First-principles data

Experimentally, SiS2 (Ibam) has a formation enthalpy of -250 kJ/mol (298 K, thermochemical tables).
Task: estimate the PBEsol result for tetragonal silicon disulfide.
Answer: formation energy -0.66 eV atom⁻¹

Task: estimate the PBE result for In4Te3S in Cmmm.
Answer: formation energy -0.31 eV atom⁻¹